Simulation summary

Within PET-MAD-S 1.6 (machine-learned potential), Cs2SnCl2At2 (I4/mmm, #139) is found to have a formation energy of -1.55 eV per atom.
When SnSe (orthorhombic GeS type, Pnma) is measured, the band gap is 0.9 eV. SnSe (P-6m2, #187) was studied in HSE06, where its calculated band gap equals 0.00 eV.
Within HSE06, RbSmO2 (R-3m) (+0.75% uniaxial strain along [0001]) is found to have a net magnetic moment of 1.25 μB per atom.
In4AlP4Sb (R3m, #160) (-1% uniaxial strain along [0001]) was studied in GFN1-xTB (tight binding), where its energy relative to the unstrained cell equals 0.682 meV/atom and its uniaxial stress, positive in tension equals -0.837 GPa.